Calculated properties

- potassium aluminum telluride (KAlTe2) [I4/mcm]: PBE+D3 calculated band gap 1.65 eV
- ordered Ga0.75Al0.25As0.75Sb0.25(010) [Cm], 4.1 Å thin film: HSE06@PBE calculated band gap 2.13 eV
- magnesium zinc silicide (Mg2ZnSi2) [P2/c], (001)-oriented surface, 16.7 Å thin film: PBEsol calculated band gap 0.00 eV
- hcp Ag [P63/mmc], (0001) surface, 9.6 Å film: SCC-DFTB (tight binding) calculated band gap 0.00 eV [observed: bulk Ag (Fm-3m): band gap = 0 eV (a metal, no gap)]
- yttrium chloride [C2/m]: LDA (VWN) calculated band gap 4.35 eV
- TiCo2Mn [Fm-3m], (110) surface, 4.0 Å film: LDA calculated band gap 0.00 eV
- aluminum indium phosphide (Al5InP6) [Cm], (010)-oriented surface, 11.7 Å thin film: PBE calculated band gap 1.23 eV
- SnSb2S2Te2 [R3m], sheet, 1 layer: HSE06 calculated band gap 0.63 eV
- BiSbO2Br2 [Imma]: r2SCAN+D4 calculated band gap 1.91 eV
- lithium silver chloride (LiAg3Cl4) [C2/m], (100)-oriented surface, 12.8 Å thin film: MS2 calculated band gap 2.02 eV
- Nb-W-Ta-Mo compound Nb2WTaMo [Amm2]: PW91 calculated band gap 0.00 eV
- wurtzite CdS [P63mc]: PBE0@PBE calculated band gap 2.85 eV [observed: band gap = 2.5 eV (wurtzite, bulk)]
- MgTaNbO6 [P-421m]: HSE06@PBE calculated band gap 4.34 eV
- gamma-silicon nitride: PBEsol calculated band gap 3.28 eV [observed: band gap = 4.8 eV (c (cubic))]
- cadmium mercury zinc telluride (Cd2Hg3ZnTe6) [Cm], (010)-oriented surface, 13.5 Å thin film: LDA calculated band gap 0.83 eV
- diamond cubic Si [Fd-3m], (111) surface, 12.6 Å film, hydrogen-capped: LDA calculated band gap 0.90 eV [observed: bulk Si (diamond structure, Fd-3m): band gap = 1.1 eV (0 K)]
- WAsBr [Pm], sheet, layer number N = 1: PBE+D3(BJ) calculated band gap 0.00 eV
- Cd5S2Se2Te [I-4m2]: PBE+D3 calculated band gap 0.53 eV
- ordered W0.5Mo0.5S1.25Se0.75 [Cm]: HSE06@PBE calculated band gap 1.39 eV
- 2H-indium arsenide(10-10), 14.9 Å thin film: PBE0+D3(BJ) calculated band gap 1.69 eV [observed: InAs (wurtzite, P63mc): band gap = 0.48 eV (nanostructure, 10 K, polarized photocurrent spectroscopy)]
- niobium titanium oxide (NbTiO4) [I-4m2], (100)-oriented surface, 7.8 Å thin film: HSE03 calculated band gap 0.00 eV
- MoSeTe [P6_3mc], sheet, layer number N = 1: LDA calculated band gap 1.33 eV
- tantalum palladium sulfide (Ta2PdS6) [C2/m], sheet, layer number N = 1: r²SCAN calculated band gap 0.00 eV [observed: Ta2PdS6 (C2/m): band gap = 0.82 eV (nanostructure, 3 layers)]
- orthorhombic platinum silicide(001), 5.9 Å thin film: r²SCAN calculated band gap 0.00 eV [observed: bulk PtSi (B31, Pnma): band gap = 0 eV (a metal, no gap)]
- In2PSb [Cm]: mBJ calculated band gap 0.33 eV
- LiAgCl2 [R3m], (11-20) surface, 8.0 Å film: HSE06 calculated band gap 4.36 eV
- P2Te3(010) [Pnma], 3.8 Å thin film: HSE06 calculated band gap 1.97 eV
- potassium palladium arsenide (K2PdAs2) [Cmcm], (100)-oriented surface, 13.2 Å thin film: HSE06 calculated band gap 1.06 eV
- clinopyroxene magnesium metagermanate [C2/c]: PBE0@PBE calculated band gap 5.28 eV [observed: MgGeO3 (Pbca): optical gap = 5.68 eV (polycrystal, 295 K, diffuse reflectance)]
- gallium phosphide(110), 11.5 Å thin film: HSE06@PBE calculated band gap 1.75 eV [observed: bulk GaP (zinc-blende, F-43m): band gap = 2.3 eV (indirect)]
- ordered Ta0.5Nb0.5Te4(100) [P422], 6.5 Å thin film: PBEsol calculated band gap 0.00 eV
- ordered Hf0.5Ti0.5N [Pmmn]: r2SCAN+D3(BJ)-ATM calculated band gap 0.00 eV